Computed values

Crystal, Space group, System, Theory, Calculated band gap [eV], experiment
Ca2InN(001) slab, #63, 10.0-Å-thick slab, DFT (r2SCAN), 0.00, "bulk Ca2InN (Cmcm): band gap 0 eV (a metal, no gap)"
GaSb(110) slab, -, 8.8-Å-thick slab, hybrid DFT (HSE06), 1.08, "bulk GaSb (zincblende, F-43m): band gap 0.7 eV (300 K)"
NaLuO2(001) slab, #141, 10.1-Å-thick slab, PBE0@PBE, 5.16, -
RuCu2Al6(10-10) slab, #164, 3.5-Å-thick slab, DFT (PBE), 0.00, -
β-GaSe, -, -, PBE0@PBE, 2.30, band gap 1.94 eV (photoconductivity onset)
BN, #187, "atomically thin sheet, thickness of 2 layers", hybrid DFT (HSE06), 5.74, "BN (P-6m2): optical gap 6.15 eV (nanostructure, 1 layer, 4 K, deep-UV reflectance contrast)"
ordered Ge0.5Si0.5O2, #4, -, HSE06@PBE, 6.20, -
ordered Sn0.5Ge0.5Te(010) slab, #8, 4.3-Å-thick slab, HSE06@PBE, 0.81, -
GeSb2Se4, R3m, -, r2SCAN+rVV10, 0.39, -
4H-SiC(10-10) slab, #186, "d_slab = 8.0 Å, hydrogen termination", DFT (PBE), 2.74, "bulk SiC (4H, P63mc): band gap 3.26 eV (300 K)"
YIn2Cu3O6(010) slab, #12, 15.2-Å-thick slab, DFT (PBE), 0.76, -
SbBr3, C2/m, "sheet, 1 layer", DFT (LDA), 2.37, -